With r²SCANh, we obtain for Bi8MnIr7O32 (P1) (remark: the magnetic order is undecided) a max. atomic moment of 2.61 μB, a magnetization of 0.02 T and a ferromagnetic stabilization energy relative to the lowest competing magnetic order of -20 meV per magnetic atom. With r²SCAN, we obtain for Ti4SiN2 (No. 194) (remark: the magnetic order is undecided) a max. atomic moment of 0.23 μB, a magnetization of 0.12 T, an absolute value of the spin polarization at EF of 16 % and a ferromagnetic stabilization energy relative to the lowest competing magnetic order of 1 meV per magnetic atom. With r²SCAN, we obtain for Ba3ZrRu2O9 (P63/mmc) (remark: the magnetic order is undecided) a max. atomic moment of 0.52 μB, a magnetization of 0.11 T, an absolute value of the spin polarization at EF of 93 % and a ferromagnetic stabilization energy relative to the lowest competing magnetic order of -7 meV per magnetic atom. With r²SCAN+U, we obtain for Cu8MgMn7O16 (No. 2) a max. atomic moment of 3.44 μB, a magnetization of 0.86 T, an absolute value of the spin polarization at EF of 100 % and a ferromagnetic stabilization energy relative to the lowest competing magnetic order of 5 meV per magnetic atom. With r²SCAN+rVV10, we obtain for Sc6Pt5 (I4/mmm) (remark: the magnetic order is undecided) a max. atomic moment of 0.37 μB, a magnetization of 0.00 T, an absolute value of the spin polarization at EF of 0.00 % and a ferromagnetic stabilization energy relative to the lowest competing magnetic order of -2 meV per magnetic atom. With r²SCAN, we obtain for 6H-perovskite Ba3MgIr2O9 a max. atomic moment of 0.34 μB, a magnetization of 0.00 T, an absolute value of the spin polarization at EF of 0.00 % and a ferromagnetic stabilization energy relative to the lowest competing magnetic order of -17 meV per magnetic atom. With r²SCAN, we obtain for Ca3NiMnO6 (No. 167) a max. atomic moment of 2.46 μB, a magnetization of 0.00 T and a ferromagnetic stabilization energy relative to the lowest competing magnetic order of -19 meV per magnetic atom. When it is measured, the ordered moment is 2.2 μB (for Mn, neutron powder diffraction). Calculations on Gd3CoGe2 (No. 62) with r²SCAN yield a max. atomic moment of 7.21 μB, a magnetization of 1.78 T and an absolute value of the spin polarization at EF of 82 %. With r²SCAN, we obtain for Na2CuO2 (No. 71) a max. atomic moment of 0.60 μB, a magnetization of 0.00 T and a ferromagnetic stabilization energy relative to the lowest competing magnetic order of -13 meV per magnetic atom. With r²SCAN, we obtain for Fe11Ti5O24 (No. 1) (remark: the magnetic order is undecided) a max. atomic moment of 3.72 μB, a magnetization of 0.34 T and a ferromagnetic stabilization energy relative to the lowest competing magnetic order of -106 meV per magnetic atom. With r²SCAN, we obtain for LaGd7Ga8O24 (No. 8) (remark: the magnetic order is undecided) a max. atomic moment of 6.87 μB, a magnetization of 0.18 T and a ferromagnetic stabilization energy relative to the lowest competing magnetic order of -1 meV per magnetic atom. Calculations on L21 Zr2TiAl with r²SCAN yield a max. atomic moment of 1.61 μB, a magnetization of 0.36 T, an absolute value of the spin polarization at EF of 39 % and a ferromagnetic stabilization energy relative to the lowest competing magnetic order of 11 meV per magnetic atom.